Simulation summary

HSE06 run on α-cristobalite silicon(IV) oxide finished: calculated minimum direct band gap = 7.337 eV; vs measured: SiO2 (P42/mnm): optical gap 8.75 eV (single crystal, 290 K, optical absorption threshold)
r2SCAN run on CsKLi2Cl4 (space group Cmmm) finished: volume = 29.8 Å3/atom
r2SCAN+D3(BJ) run on AsSe4SF (space group P1) (remark: doubtful) finished: average high-frequency dielectric constant = 6.666, long-wavelength index of refraction (isotropic average) = 2.582
MACE-MPA-0 (machine-learned potential) run on TiTa2W3 (space group #10) finished: volume = 16.7 Å3/atom